Computed values

alpha-lithium aluminate (11$\bar{2}$0) surface [#166], d$_{slab}$ = 8.5 Å by HSE06@PBE → calculated smallest direct gap 5.199 eV
Ti$_3$SnS$_8$ [#164], free-standing 2D crystal, 2 ML by PBE+D3(BJ) (remark: doubtful) → density of states within about 0.2 eV of the Fermi level 0.071 states/eV per atom
W3MoSi8 [C2/m], neutral W vacancy (site 1 of 2), 36-atom cell by r2SCAN → mean outward shift of the defect site's first shell of neighbours -0.048 Å, largest shift of a host atom 0.079 Å
CsNC [Amm2] by r2SCAN+D4 → volume 25.2 Å³ per atom
LaAgPb$_5$ [#123] by PBEsol → lattice constant a 5.008 Å, lattice constant c 8.001 Å
CuZnS$_2$ [#115], neutral zinc vacancy, 32 atoms per supercell by PBEsol → density of states within about 0.4 eV of the Fermi level 0.625 states/eV per atom
ordered WS0.5Se0.5Te [#156], neutral antisite Te on the W sublattice (Te_W) (next to 3 S and 3 Te), 24-atom cell by r2SCAN → calculated widest gap near the Fermi level 0.274 eV, calculated gap between filled and empty levels 0.000 eV
PbSi2C3 [Imm2], Ge substituting for Si, 1 in 10 by PBEsol+D3(BJ) (remark: doubtful: it includes the strain energy of another functional's geometry) → substitution energy 1.26 eV
YNbSi$_4$ [#38] by PBE → density of states within about 0.4 eV of the Fermi level 0.271 states/eV per atom
V$_2$TaNbO$_8$ [#6] by LDA (remark: doubtful) → mean distance from Ta to its 6 nearest neighbours 1.968 Å
ZrScAg$_5$Hg [#38] by PBEsol → energy of formation -0.14 eV per atom
cadmium tin phosphide [#160], tellurium-on-phosphorus substitution (next to 3 Cd and 1 Sn), dopant: Te, 25% by PBE → density of states within about 0.4 eV of the Fermi level 0.271 states/eV per atom
SrCu$_2$N$_2$ (110) surface [#10], d$_{slab}$ = 5.0 Å by r2SCAN → surface energy 0.22 J/m²
SnGe$_2$O$_6$ [#5] by MACE-MPA-0 (machine-learned potential) → volume 15.7 Å³ per atom
HInO$_2$ (100) surface [#31], d$_{slab}$ = 9.8 Å by PBE0@PBE → calculated smallest direct gap 4.344 eV [measured: HInO2 (Pmn21): optical gap = 3.7 eV (at an unstated temperature, by diffuse reflectance, on a powder)]
TaNbC$_2$ [#166], tungsten-on-niobium substitution, substitution level 1/7 by PBEsol → density of states within about 0.4 eV of the Fermi level 0.352 states/eV per atom
LaYO$_2$I$_2$ [#74] by r2SCAN+D3(BJ) (remark: doubtful) → hole mass (harmonic mean over directions) 0.664 m_e
Ga$_3$AlP$_2$As$_2$ (010) surface [#8], d$_{slab}$ = 8.0 Å by PBEsol+D3 → ionization potential 5.23 eV
ScInN$_2$ (11$\bar{2}$0) surface [#166], d$_{slab}$ = 9.9 Å by PBEsol (remark: doubtful: it includes the strain energy of another functional's geometry) → surface energy 2.13 J/m²
Mg$_4$HfN$_4$ [#215], neutral hafnium antisite on the magnesium site (site 1 of 2), 36 atoms per supercell by PBE (remark: doubtful: the moment doesn't fit the electron count, so bands are partly filled on this k-mesh) → net spin moment of the cell 0.876 μB, largest spin moment on one atom 0.278 μB
tetradymite-type Sb$_2$SeTe$_2$ [#166], neutral tellurium antisite on the selenium site, biaxially strained by +2% in the (0001) plane, supercell of 35 atoms, pure-element chemical potentials by PBE+D3(BJ) → defect formation energy 0.42 eV
NbPS (001) surface [#71], d$_{slab}$ = 12.0 Å by PBE → density of states within about 0.2 eV of the Fermi level 0.313 states/eV per atom
MnP-type palladium monosilicide (001) surface, d$_{slab}$ = 9.1 Å by r2SCAN → work function 4.78 eV
zinc silicon nitride (11$\bar{2}$0) surface [#156], d$_{slab}$ = 4.6 Å by PBEsol → electron affinity 4.47 eV